Relaxed structures from a DFT study of Cr on Dy's site in Dy2O3 (Ia-3)

They can include metastable forms and reference structures, such as a clean host or a free molecule. Learned potentials proposed many of the starting structures, and made any amorphous part.

A periodic cell (CrDy31O48, charge +3), relaxed in r2SCAN with forces of up to 0.23 eV/Å left:
80
Lattice="0 0 -10.5989 0 10.5989 0 10.5989 0 0" pbc="T T T"
Dy 2.676 3.012 -10.529
Cr 0.205 10.515 -10.404
O 9.425 9.376 -9.877
O 3.837 1.375 -9.563
O 6.826 3.914 -9.574
O 1.505 6.738 -9.544
O 9.957 1.177 -9.45
O 6.362 6.822 -9.251
O 1.038 3.826 -9.213
O 4.161 9.093 -9.225
O 1.287 9.83 -9.248
O 6.774 1.031 -9.143
O 3.921 4.238 -9.111
O 9.238 6.441 -9.101
Dy 5.364 2.661 -8.306
Dy 0.027 7.89 -8.287
Dy 7.621 5.311 -7.959
Dy 8.318 10.557 -7.961
Dy 3.074 0.072 -7.884
Dy 2.328 5.32 -7.93
Dy 0.082 2.675 -7.592
Dy 5.288 7.931 -7.614
O 1.397 1.019 -6.78
O 9.258 4.247 -6.822
O 3.917 6.353 -6.775
O 9.573 9.108 -6.755
O 6.702 9.565 -6.843
O 4.277 1.5 -6.673
O 6.362 3.812 -6.691
O 1.043 6.806 -6.674
O 9.112 1.359 -6.48
O 1.494 3.901 -6.354
O 6.786 6.673 -6.364
O 3.806 9.235 -6.328
Dy 2.671 2.307 -5.263
Dy 7.943 2.976 -5.33
Dy 0 5.291 -5.286
Dy 5.307 5.293 -5.298
Dy 2.664 7.609 -5.259
Dy 7.941 8.279 -5.327
Dy 0 10.597 -5.297
Dy 5.324 10.588 -5.277
O 6.814 1.359 -4.258
O 3.808 3.913 -4.246
O 9.117 6.684 -4.247
O 1.5 9.235 -4.138
O 1.051 1.487 -3.865
O 9.547 3.78 -3.926
O 4.242 6.769 -3.908
O 6.352 9.078 -3.945
O 9.225 9.546 -3.862
O 3.903 1.019 -3.768
O 6.683 4.239 -3.819
O 1.352 6.353 -3.77
Dy 5.313 2.65 -2.989
Dy 10.529 7.941 -2.994
Dy 8.279 5.285 -2.668
Dy 7.642 10.582 -2.651
Dy 2.27 0.026 -2.646
Dy 2.979 5.261 -2.647
Dy 10.516 2.64 -2.305
Dy 5.295 7.943 -2.331
O 9.222 1.032 -1.5
O 1.375 4.144 -1.468
O 6.691 6.367 -1.497
O 3.851 9.547 -1.494
O 6.352 1.492 -1.366
O 4.25 3.787 -1.356
O 9.575 6.782 -1.377
O 0.742 9.331 -1.131
O 9.097 3.931 -1.031
O 3.791 6.678 -1.034
O 6.781 9.229 -1.035
O 1.228 1.133 -0.657
Dy 7.96 2.25 -0.075
Dy 7.949 7.613 -0.072
Dy 0.005 5.288 -0.018
Dy 5.327 5.29 -0.007
Dy 2.702 8.269 -0.028
Dy 5.303 10.595 -0.014

A periodic cell (CrDy31O48, charge +1, atomic moments summing to 1.8 μB), relaxed in r2SCAN with forces of up to 0.16 eV/Å left:
80
Lattice="0 0 -10.5989 0 10.5989 0 10.5989 0 0" pbc="T T T"
Dy 8.015 2.23 -10.566
Dy 2.647 2.97 -10.567
O 9.242 9.294 -9.715
O 3.852 1.379 -9.555
O 6.842 3.9 -9.565
O 1.494 6.734 -9.568
O 9.791 1.301 -9.335
O 1.248 9.811 -9.3
O 1.054 3.834 -9.222
O 6.362 6.81 -9.24
O 4.177 9.105 -9.236
O 6.733 1.024 -9.106
O 3.94 4.25 -9.095
O 9.243 6.393 -9.105
Dy 0.009 7.981 -8.353
Dy 5.336 2.654 -8.294
Dy 2.989 0.047 -7.962
Dy 7.626 5.305 -7.954
Dy 8.356 10.555 -7.989
Dy 2.317 5.325 -7.946
Dy 0.054 2.635 -7.625
Dy 5.286 7.947 -7.619
O 1.388 1.035 -6.772
O 9.253 4.239 -6.818
O 3.928 6.353 -6.785
O 6.689 9.548 -6.821
O 4.258 1.493 -6.68
O 6.365 3.808 -6.678
O 1.047 6.817 -6.683
O 9.575 9.094 -6.707
O 9.124 1.36 -6.416
O 1.509 3.919 -6.356
O 6.795 6.674 -6.356
O 3.788 9.242 -6.356
Dy 2.669 2.308 -5.28
Dy 7.967 2.974 -5.317
Dy 0.01 5.294 -5.299
Dy 5.309 5.296 -5.299
Dy 2.649 7.617 -5.283
Dy 7.948 8.285 -5.32
Dy 0.009 10.594 -5.3
Dy 5.309 10.596 -5.3
O 6.829 1.35 -4.242
O 3.824 3.917 -4.244
O 9.108 6.673 -4.244
O 1.493 9.23 -4.181
O 1.042 1.497 -3.894
O 9.568 3.773 -3.915
O 4.251 6.785 -3.921
O 6.36 9.1 -3.918
O 3.928 1.044 -3.779
O 6.69 4.238 -3.815
O 1.364 6.353 -3.781
O 9.229 9.556 -3.828
Dy 5.33 2.644 -2.98
Dy 10.56 7.955 -2.978
Dy 8.3 5.267 -2.654
Dy 2.263 0.04 -2.612
Dy 2.992 5.285 -2.646
Dy 7.629 10.544 -2.638
Dy 5.282 7.937 -2.305
Dy 0.006 2.607 -2.246
O 1.374 4.199 -1.494
O 6.678 6.342 -1.503
O 3.883 9.566 -1.495
O 6.438 1.485 -1.361
O 4.256 3.782 -1.359
O 9.564 6.758 -1.377
O 9.374 0.792 -1.307
O 0.82 9.296 -1.26
O 9.122 3.86 -1.031
O 3.776 6.692 -1.035
O 6.766 9.212 -1.043
O 1.383 1.3 -0.888
Dy 0.009 5.295 0
Dy 5.309 5.295 0
Dy 7.97 7.622 -0.034
Dy 2.605 8.362 -0.032
Cr 0.015 10.59 -0.003
Dy 5.308 10.596 -0.001

A periodic cell (CrDy31O48, charge -1, atomic moments summing to 3.5 μB), relaxed in r2SCAN:
80
Lattice="0 0 -10.5989 0 10.5989 0 10.5989 0 0" pbc="T T T"
Dy 7.96 7.615 -10.596
Dy 2.588 8.348 -10.591
O 3.819 1.379 -9.554
O 6.812 3.911 -9.569
O 1.491 6.675 -9.568
O 9.062 9.171 -9.516
O 9.647 1.389 -9.295
O 1.047 3.809 -9.228
O 6.34 6.791 -9.227
O 4.251 9.108 -9.23
O 6.694 1.034 -9.113
O 3.939 4.26 -9.091
O 9.223 6.318 -9.112
O 1.372 9.544 -9.073
Dy 5.316 2.644 -8.302
Dy 10.592 7.977 -8.322
Dy 2.973 0.001 -7.966
Dy 2.302 5.306 -7.956
Dy 7.61 5.29 -7.964
Dy 8.326 10.569 -7.994
Dy 0.011 2.615 -7.645
Dy 5.296 7.954 -7.611
O 1.379 1.048 -6.787
O 9.234 4.239 -6.812
O 3.922 6.349 -6.792
O 6.673 9.553 -6.804
O 4.262 1.504 -6.672
O 6.348 3.801 -6.673
O 1.042 6.795 -6.674
O 9.564 9.095 -6.661
O 9.114 1.371 -6.37
O 1.494 3.922 -6.354
O 6.794 6.667 -6.35
O 3.795 9.23 -6.346
Dy 5.298 0 -5.302
Dy 10.597 0 -5.302
Dy 2.65 2.306 -5.299
Dy 7.961 2.983 -5.309
Dy 5.298 5.299 -5.302
Dy 10.597 5.299 -5.302
Dy 2.635 7.615 -5.295
Dy 7.946 8.292 -5.304
O 6.801 1.368 -4.258
O 3.802 3.931 -4.254
O 9.102 6.676 -4.25
O 1.482 9.227 -4.234
O 1.032 1.502 -3.943
O 9.555 3.804 -3.93
O 4.248 6.798 -3.931
O 6.334 9.095 -3.932
O 3.923 1.045 -3.8
O 6.674 4.249 -3.811
O 1.363 6.359 -3.792
O 9.218 9.55 -3.816
Dy 5.301 2.644 -2.992
Dy 10.586 7.984 -2.959
Dy 2.27 0.03 -2.61
Dy 2.987 5.308 -2.64
Dy 8.295 5.292 -2.647
Dy 7.623 10.597 -2.638
Dy 0.004 2.621 -2.282
Dy 5.281 7.954 -2.302
O 9.224 1.054 -1.531
O 1.374 4.28 -1.492
O 6.657 6.338 -1.512
O 3.902 9.564 -1.491
O 6.346 1.49 -1.374
O 4.256 3.807 -1.376
O 9.55 6.789 -1.375
O 0.95 9.209 -1.309
O 1.535 1.428 -1.088
O 6.778 9.22 -1.05
O 9.105 3.923 -1.036
O 3.784 6.688 -1.035
Dy 5.298 0 -0.003
Cr 10.598 -0.001 -0.003
Dy 8.009 2.251 -0.012
Dy 2.637 2.983 -0.008
Dy 5.298 5.299 -0.003
Dy 10.598 5.299 -0.003

A periodic cell (CrDy31O48, charge -3, atomic moments summing to 2.2 μB), relaxed in r2SCAN with forces of up to 0.20 eV/Å left:
80
Lattice="0 0 -10.5989 0 10.5989 0 10.5989 0 0" pbc="T T T"
Cr 0.14 0.099 -10.552
Dy 7.921 7.596 -10.581
Dy 2.563 2.933 -10.498
O 3.952 1.386 -9.638
O 6.829 3.903 -9.554
O 1.501 6.735 -9.492
O 8.911 9.1 -9.395
O 9.6 1.387 -9.267
O 0.974 3.962 -9.236
O 6.318 6.769 -9.213
O 4.228 9.114 -9.249
O 1.28 9.573 -9.155
O 6.711 1.029 -9.108
O 3.933 4.261 -9.066
O 9.226 6.321 -9.132
Dy 5.323 2.639 -8.317
Dy 10.553 7.988 -8.316
Dy 2.899 0.097 -8.082
Dy 2.282 5.32 -7.958
Dy 7.628 5.287 -7.963
Dy 8.307 10.576 -7.957
Dy 0.126 2.533 -7.714
Dy 5.266 7.974 -7.624
O 9.232 4.218 -6.84
O 3.922 6.355 -6.786
O 6.661 9.546 -6.784
O 1.39 0.951 -6.67
O 4.261 1.504 -6.7
O 6.345 3.801 -6.671
O 1.018 6.8 -6.684
O 9.56 9.088 -6.619
O 1.507 3.901 -6.366
O 3.777 9.24 -6.359
O 9.142 1.363 -6.345
O 6.793 6.666 -6.339
Dy 2.651 2.3 -5.301
Dy 7.978 2.973 -5.332
Dy 5.279 5.294 -5.291
Dy 10.588 5.274 -5.342
Dy 2.625 7.61 -5.312
Dy 7.959 8.277 -5.274
Dy 5.277 10.591 -5.32
Dy 10.59 10.58 -5.252
O 6.808 1.362 -4.266
O 9.114 6.651 -4.256
O 3.795 3.938 -4.246
O 1.498 9.2 -4.214
O 1.034 1.505 -3.937
O 9.547 3.788 -3.945
O 1.372 6.284 -3.907
O 4.244 6.809 -3.921
O 6.338 9.102 -3.932
O 3.938 1.056 -3.816
O 6.668 4.242 -3.819
O 9.223 9.52 -3.771
Dy 5.282 2.661 -2.973
Dy 0.077 7.911 -2.898
Dy 8.287 5.286 -2.656
Dy 2.288 0.039 -2.627
Dy 2.932 5.371 -2.56
Dy 7.651 10.596 -2.633
Dy 0.02 2.631 -2.287
Dy 5.293 7.941 -2.3
O 9.26 1.057 -1.495
O 1.373 4.229 -1.487
O 6.646 6.303 -1.524
O 3.916 9.557 -1.519
O 6.378 1.491 -1.378
O 4.252 3.803 -1.358
O 9.45 6.821 -1.398
O 0.919 9.339 -1.317
O 1.587 1.467 -1.164
O 9.115 3.942 -1.055
O 6.796 9.206 -1.078
O 3.891 6.692 -0.98
Dy 0.07 5.411 -0.084
Dy 2.52 8.302 -0.091
Dy 8.033 2.261 -0.003
Dy 5.292 5.266 -0.003
Dy 5.322 10.57 -0.004

A periodic cell (CrDy31O48, charge -3, atomic moments summing to 3.4 μB), relaxed in r2SCAN with forces of up to 0.15 eV/Å left:
80
Lattice="0 0 -10.5989 0 10.5989 0 10.5989 0 0" pbc="T T T"
Cr 0.102 0.092 -10.573
Dy 8.032 2.265 -10.593
Dy 7.922 7.597 -10.581
Dy 2.567 2.936 -10.5
O 3.951 1.387 -9.638
O 6.827 3.905 -9.555
O 1.499 6.735 -9.496
O 8.914 9.106 -9.399
O 9.591 1.392 -9.259
O 0.966 3.959 -9.235
O 6.319 6.77 -9.213
O 4.23 9.113 -9.25
O 1.277 9.583 -9.163
O 6.708 1.029 -9.106
O 3.932 4.265 -9.068
O 9.226 6.325 -9.131
Dy 5.32 2.64 -8.317
Dy 10.556 7.994 -8.318
Dy 2.898 0.093 -8.081
Dy 2.278 5.321 -7.959
Dy 7.629 5.287 -7.964
Dy 8.306 10.577 -7.955
Dy 0.121 2.536 -7.712
Dy 5.265 7.974 -7.625
O 9.232 4.22 -6.838
O 3.921 6.353 -6.787
O 6.661 9.544 -6.782
O 1.39 0.949 -6.671
O 4.263 1.503 -6.699
O 6.345 3.802 -6.671
O 1.016 6.801 -6.686
O 9.558 9.088 -6.62
O 1.506 3.902 -6.363
O 3.776 9.242 -6.361
O 9.139 1.362 -6.341
O 6.793 6.667 -6.34
Dy 2.649 2.298 -5.301
Dy 7.978 2.972 -5.331
Dy 5.279 5.294 -5.291
Dy 10.59 5.273 -5.341
Dy 2.623 7.61 -5.315
Dy 7.959 8.276 -5.273
Dy 5.279 10.592 -5.321
Dy 10.591 10.58 -5.253
O 6.809 1.362 -4.262
O 9.111 6.646 -4.258
O 3.796 3.936 -4.248
O 1.498 9.201 -4.218
O 1.033 1.505 -3.937
O 9.548 3.785 -3.94
O 1.373 6.287 -3.908
O 4.245 6.811 -3.923
O 6.342 9.104 -3.929
O 3.939 1.054 -3.817
O 6.668 4.24 -3.818
O 9.225 9.521 -3.77
Dy 5.282 2.661 -2.972
Dy 0.072 7.913 -2.902
Dy 8.287 5.284 -2.656
Dy 2.291 0.04 -2.629
Dy 2.934 5.368 -2.564
Dy 7.653 10.594 -2.629
Dy 0.027 2.629 -2.282
Dy 5.296 7.941 -2.3
O 9.278 1.037 -1.473
O 1.374 4.231 -1.487
O 6.647 6.304 -1.523
O 3.919 9.558 -1.52
O 6.385 1.492 -1.378
O 4.253 3.802 -1.355
O 9.451 6.819 -1.399
O 0.923 9.328 -1.32
O 1.604 1.47 -1.169
O 9.116 3.936 -1.055
O 6.797 9.207 -1.076
O 3.889 6.694 -0.984
Dy 0.071 5.41 -0.081
Dy 2.522 8.307 -0.091
Dy 5.291 5.269 -0.003
Dy 5.321 10.572 -0.004

A periodic cell (CrDy31O48, charge -2, atomic moments summing to 4.1 μB), relaxed in r2SCAN with forces of up to 0.16 eV/Å left:
80
Lattice="0 0 -10.5989 0 10.5989 0 10.5989 0 0" pbc="T T T"
Dy 2.627 8.296 -10.596
Cr 0.036 0 -10.533
O 3.806 1.37 -9.556
O 6.781 3.924 -9.57
O 1.497 6.648 -9.567
O 9.098 9.225 -9.539
O 9.462 1.599 -9.183
O 1.051 3.809 -9.227
O 6.354 6.795 -9.238
O 4.294 9.11 -9.226
O 6.656 1.033 -9.116
O 3.929 4.25 -9.106
O 9.223 6.333 -9.12
O 1.439 9.468 -9.034
Dy 5.302 2.639 -8.305
Dy 0.01 7.986 -8.319
Dy 8.322 0.019 -8.002
Dy 2.305 5.297 -7.961
Dy 7.615 5.284 -7.974
Dy 2.976 10.583 -7.968
Dy 10.589 2.637 -7.633
Dy 5.311 7.956 -7.62
O 1.376 1.05 -6.797
O 9.225 4.259 -6.794
O 3.932 6.341 -6.806
O 6.679 9.558 -6.809
O 4.261 1.504 -6.669
O 6.346 3.798 -6.677
O 1.038 6.784 -6.682
O 9.555 9.106 -6.676
O 6.801 6.661 -6.36
O 9.11 1.375 -6.328
O 1.506 3.932 -6.341
O 3.818 9.221 -6.346
Dy 2.643 2.297 -5.301
Dy 7.96 2.984 -5.295
Dy -0.001 5.295 -5.308
Dy 5.3 5.296 -5.308
Dy 2.636 7.61 -5.321
Dy 7.954 8.294 -5.315
Dy -0.001 10.596 -5.309
Dy 5.297 10.595 -5.309
O 6.777 1.372 -4.274
O 3.796 3.931 -4.259
O 9.09 6.658 -4.276
O 1.484 9.221 -4.293
O 6.332 9.085 -3.951
O 1.043 1.488 -3.938
O 9.559 3.808 -3.932
O 4.252 6.794 -3.939
O 3.916 1.034 -3.808
O 6.665 4.252 -3.808
O 1.372 6.333 -3.822
O 9.218 9.543 -3.821
Dy 5.285 2.635 -2.997
Dy 0.008 7.956 -2.986
Dy 7.617 0.012 -2.651
Dy 8.294 5.296 -2.653
Dy 2.985 5.308 -2.644
Dy 2.27 10.574 -2.608
Dy 10.591 2.61 -2.295
Dy 5.298 7.954 -2.312
O 9.126 1.166 -1.625
O 1.378 4.266 -1.491
O 6.671 6.343 -1.508
O 3.946 9.562 -1.501
O 6.292 1.482 -1.387
O 4.243 3.798 -1.379
O 9.548 6.788 -1.388
O 1.154 8.976 -1.448
O 1.499 1.369 -1.069
O 6.792 9.223 -1.058
O 9.103 3.955 -1.041
O 3.817 6.668 -1.047
Dy 7.976 2.292 -0.027
Dy 2.619 2.958 -0.01
Dy 0 5.299 -0.008
Dy 5.3 5.296 -0.009
Dy 7.98 7.639 -0.005
Dy 5.299 10.596 -0.008

A periodic cell (CrDy31O48, atomic moments summing to 2.7 μB), relaxed in r2SCAN with forces of up to 0.12 eV/Å left:
80
Lattice="0 0 -10.5989 0 10.5989 0 10.5989 0 0" pbc="T T T"
Dy 8.015 2.239 -10.578
Dy 2.638 2.964 -10.573
O 9.224 9.289 -9.69
O 3.84 1.375 -9.555
O 6.828 3.914 -9.557
O 1.504 6.703 -9.567
O 9.703 1.376 -9.295
O 1.054 3.827 -9.221
O 6.362 6.812 -9.239
O 4.217 9.107 -9.233
O 1.308 9.694 -9.223
O 6.715 1.028 -9.105
O 3.936 4.249 -9.096
O 9.242 6.384 -9.111
Dy 0.029 8.001 -8.356
Dy 5.328 2.649 -8.296
Dy 2.976 0.024 -7.972
Dy 7.627 5.308 -7.958
Dy 8.365 10.573 -8.005
Dy 2.313 5.315 -7.946
Dy 0.036 2.623 -7.632
Dy 5.296 7.954 -7.617
O 1.387 1.041 -6.769
O 9.248 4.241 -6.816
O 3.932 6.35 -6.789
O 6.69 9.553 -6.818
O 4.261 1.498 -6.674
O 6.363 3.806 -6.676
O 1.052 6.814 -6.681
O 9.577 9.1 -6.705
O 9.121 1.363 -6.389
O 6.798 6.673 -6.353
O 3.792 9.236 -6.355
O 1.512 3.923 -6.347
Dy 2.662 2.3 -5.281
Dy 7.968 2.978 -5.312
Dy 0.009 5.296 -5.3
Dy 5.309 5.295 -5.3
Dy 2.65 7.613 -5.287
Dy 7.955 8.292 -5.319
Dy 0.009 10.596 -5.3
Dy 5.308 10.595 -5.3
O 9.106 6.67 -4.252
O 6.825 1.356 -4.246
O 3.82 3.919 -4.246
O 1.497 9.228 -4.21
O 1.041 1.492 -3.895
O 9.566 3.778 -3.918
O 4.255 6.785 -3.924
O 6.357 9.094 -3.926
O 3.927 1.04 -3.781
O 6.686 4.242 -3.811
O 1.369 6.35 -3.783
O 9.23 9.55 -3.831
Dy 5.323 2.637 -2.983
Dy 10.582 7.968 -2.968
Dy 8.305 5.277 -2.653
Dy 2.253 0.019 -2.595
Dy 2.991 5.284 -2.641
Dy 7.641 10.569 -2.629
Dy 5.289 7.943 -2.304
Dy 10.588 2.591 -2.243
O 1.376 4.208 -1.488
O 6.682 6.344 -1.503
O 3.902 9.564 -1.495
O 9.308 0.899 -1.379
O 6.399 1.483 -1.367
O 4.255 3.78 -1.361
O 9.563 6.766 -1.378
O 0.911 9.219 -1.302
O 9.114 3.89 -1.032
O 3.79 6.678 -1.043
O 6.778 9.217 -1.046
O 1.395 1.304 -0.911
Dy 0.01 5.296 0
Dy 5.309 5.296 -0.001
Dy 7.98 7.627 -0.025
Dy 2.603 8.352 -0.022
Cr 0.011 10.593 -0.001
Dy 5.309 10.595 0

A periodic cell (CrDy31O48, charge +2, atomic moments summing to 0.9 μB), relaxed in r2SCAN with forces of up to 0.23 eV/Å left:
80
Lattice="0 0 -10.5989 0 10.5989 0 10.5989 0 0" pbc="T T T"
Dy 2.665 3.003 -10.529
Cr 0.077 10.571 -10.524
O 9.374 9.407 -9.945
O 3.829 1.379 -9.563
O 6.826 3.918 -9.56
O 1.509 6.718 -9.557
O 9.846 1.281 -9.329
O 1.26 9.793 -9.273
O 1.043 3.835 -9.212
O 6.359 6.82 -9.249
O 4.181 9.112 -9.228
O 6.744 1.032 -9.11
O 3.92 4.242 -9.107
O 9.242 6.458 -9.107
Dy 5.345 2.66 -8.294
Dy 0.058 7.956 -8.328
Dy 8.354 0 -7.966
Dy 7.624 5.319 -7.954
Dy 3.004 0.055 -7.928
Dy 2.321 5.321 -7.931
Dy 0.062 2.648 -7.609
Dy 5.291 7.953 -7.617
O 9.249 4.246 -6.818
O 3.924 6.358 -6.785
O 9.575 9.115 -6.761
O 6.705 9.573 -6.831
O 1.389 1.038 -6.749
O 4.257 1.498 -6.677
O 6.359 3.816 -6.684
O 1.039 6.828 -6.693
O 9.103 1.362 -6.421
O 6.789 6.679 -6.36
O 1.504 3.92 -6.344
O 3.796 9.241 -6.346
Dy 2.666 2.306 -5.262
Dy 7.945 2.985 -5.318
Dy 0.001 5.298 -5.295
Dy 5.303 5.299 -5.298
Dy 2.66 7.614 -5.277
Dy 7.947 8.287 -5.327
Dy 0.005 10.597 -5.294
Dy 5.313 10.595 -5.287
O 6.82 1.36 -4.242
O 3.817 3.917 -4.239
O 9.108 6.676 -4.249
O 1.504 9.236 -4.176
O 9.558 3.773 -3.911
O 4.244 6.78 -3.919
O 6.359 9.088 -3.934
O 3.908 1.025 -3.768
O 1.041 1.48 -3.847
O 6.68 4.242 -3.814
O 1.358 6.353 -3.781
O 9.228 9.549 -3.848
Dy 5.316 2.643 -2.978
Dy 10.556 7.953 -2.975
Dy 8.287 5.279 -2.663
Dy 2.98 5.274 -2.646
Dy 2.253 10.593 -2.625
Dy 7.641 10.569 -2.637
Dy 10.529 2.62 -2.273
Dy 5.281 7.945 -2.324
O 1.365 4.148 -1.476
O 6.686 6.36 -1.498
O 3.883 9.563 -1.494
O 9.29 0.915 -1.384
O 6.398 1.494 -1.357
O 4.245 3.784 -1.351
O 9.563 6.765 -1.381
O 0.856 9.259 -1.234
O 9.099 3.902 -1.029
O 3.783 6.682 -1.044
O 6.776 9.223 -1.037
O 1.223 1.17 -0.693
Dy 7.944 7.605 -0.072
Dy 7.991 2.24 -0.003
Dy 0.004 5.295 -0.006
Dy 5.312 5.296 -0.004
Dy 2.649 8.321 -0.028
Dy 5.305 10.597 -0.003

A periodic cell (CrDy31O48, charge +3), relaxed in r2SCAN with forces of up to 0.20 eV/Å left:
80
Lattice="0 0 -10.5989 0 10.5989 0 10.5989 0 0" pbc="T T T"
Dy 7.926 2.327 -10.597
Dy 5.317 5.264 -10.596
O 6.79 3.919 -9.537
O 1.49 6.739 -9.521
O 9.204 9.228 -9.537
O 4.291 9.035 -9.33
O 9.545 1.496 -9.236
O 1.028 3.855 -9.246
O 6.353 6.791 -9.231
O 3.43 1.048 -9.082
O 6.618 1.041 -9.097
O 3.914 4.14 -9.091
O 9.231 6.349 -9.087
O 1.592 9.707 -8.868
Dy 5.319 2.642 -8.191
Dy 10.559 7.876 -8.248
Cr 2.711 0.003 -7.951
Dy 8.3 0 -7.951
Dy 2.324 5.3 -7.951
Dy 7.602 5.299 -7.952
Dy 10.558 2.724 -7.656
Dy 5.322 7.956 -7.714
O 1.589 0.895 -7.036
O 9.229 4.251 -6.814
O 3.914 6.463 -6.813
O 3.427 9.548 -6.828
O 6.618 9.557 -6.805
O 6.353 3.805 -6.672
O 1.028 6.746 -6.657
O 9.545 9.103 -6.666
O 4.283 1.554 -6.578
O 9.204 1.372 -6.363
O 1.489 3.862 -6.384
O 6.791 6.678 -6.366
Dy 5.356 0.093 -5.295
Dy 2.724 2.359 -5.261
Dy 7.969 2.995 -5.3
Dy 5.315 5.334 -5.309
Dy 10.586 5.275 -5.287
Dy 2.577 7.564 -5.279
Dy 7.926 8.27 -5.307
Dy 10.554 10.547 -5.232
O 6.809 1.363 -4.29
O 3.815 3.945 -4.251
O 1.539 9.229 -4.276
O 9.117 6.675 -4.25
O 1.062 1.486 -3.984
O 9.554 3.793 -3.928
O 4.238 6.821 -3.95
O 6.345 9.119 -3.932
O 3.958 1.05 -3.787
O 6.675 4.262 -3.825
O 1.393 6.349 -3.827
O 9.25 9.561 -3.796
Dy 5.318 2.666 -2.972
Dy 0.004 7.938 -2.967
Dy 2.34 0 -2.652
Dy 7.603 0 -2.652
Dy 3.006 5.301 -2.651
Dy 8.285 5.298 -2.65
Dy 0.002 2.66 -2.337
Dy 5.315 7.934 -2.332
O 9.251 1.037 -1.507
O 1.393 4.249 -1.477
O 6.676 6.34 -1.48
O 3.958 9.552 -1.518
O 6.343 1.478 -1.371
O 4.238 3.779 -1.355
O 9.552 6.808 -1.375
O 1.061 9.114 -1.319
O 9.119 3.923 -1.051
O 3.816 6.654 -1.051
O 1.539 1.371 -1.029
O 6.81 9.236 -1.015
Dy 10.556 0.052 -0.07
Dy 2.578 3.034 -0.023
Dy 10.587 5.326 -0.017
Dy 7.969 7.604 -0.002
Dy 2.724 8.243 -0.045
Dy 5.354 10.504 -0.006

A periodic cell (CrDy31O48, charge +1, atomic moments summing to 1.8 μB), relaxed in r2SCAN:
80
Lattice="0 0 -10.5989 0 10.5989 0 10.5989 0 0" pbc="T T T"
Dy 0.023 0.057 -10.588
Dy 2.608 2.985 -10.585
Dy 7.952 7.627 -10.594
Dy 2.679 8.322 -10.575
Dy 5.286 10.586 -10.579
O 6.782 3.935 -9.553
O 9.17 9.248 -9.553
O 1.495 6.715 -9.542
O 3.556 1.204 -9.289
O 9.536 1.513 -9.227
O 1.028 3.829 -9.24
O 6.321 6.821 -9.232
O 4.243 9.165 -9.216
O 6.639 1.056 -9.103
O 3.911 4.21 -9.1
O 9.228 6.379 -9.087
O 1.555 9.691 -8.941
Dy 5.272 2.629 -8.251
Dy 0.023 7.966 -8.275
Cr 2.912 0.005 -7.956
Dy 8.29 0.006 -7.954
Dy 2.305 5.305 -7.956
Dy 7.602 5.304 -7.955
Dy 5.271 7.981 -7.659
Dy 0.023 2.643 -7.634
O 1.557 0.912 -6.962
O 9.229 4.23 -6.824
O 3.912 6.399 -6.81
O 6.641 9.552 -6.806
O 4.244 1.448 -6.691
O 6.321 3.789 -6.679
O 1.029 6.78 -6.67
O 9.536 9.096 -6.682
O 3.565 9.407 -6.614
O 9.171 1.361 -6.356
O 1.496 3.893 -6.369
O 6.782 6.674 -6.357
Dy 5.282 0.02 -5.334
Dy 2.678 2.287 -5.333
Dy 7.952 2.982 -5.317
Dy 5.293 5.319 -5.31
Dy 10.589 5.286 -5.306
Dy 2.609 7.625 -5.327
Dy 7.934 8.284 -5.307
Dy 0.024 10.553 -5.322
O 6.774 1.358 -4.294
O 3.795 3.926 -4.27
O 9.108 6.676 -4.255
O 1.51 9.221 -4.238
O 1.043 1.49 -3.989
O 4.233 6.827 -3.95
O 9.541 3.8 -3.939
O 6.332 9.108 -3.932
O 3.925 1.037 -3.821
O 6.666 4.255 -3.822
O 1.376 6.355 -3.83
O 9.243 9.571 -3.825
Dy 5.289 2.655 -3.003
Dy 10.595 7.954 -2.979
Dy 2.312 0.006 -2.655
Dy 7.597 0.004 -2.657
Dy 2.986 5.304 -2.655
Dy 8.278 5.305 -2.656
Dy 10.595 2.655 -2.332
Dy 5.289 7.954 -2.309
O 9.242 1.039 -1.486
O 1.376 4.254 -1.48
O 6.666 6.354 -1.49
O 3.925 9.572 -1.49
O 6.332 1.5 -1.378
O 4.234 3.782 -1.361
O 9.541 6.809 -1.373
O 1.044 9.119 -1.32
O 1.509 1.389 -1.072
O 9.107 3.932 -1.056
O 3.795 6.684 -1.041
O 6.772 9.25 -1.015
Dy 7.933 2.324 -0.003
Dy 5.292 5.29 -0.002
Dy 10.588 5.323 -0.005
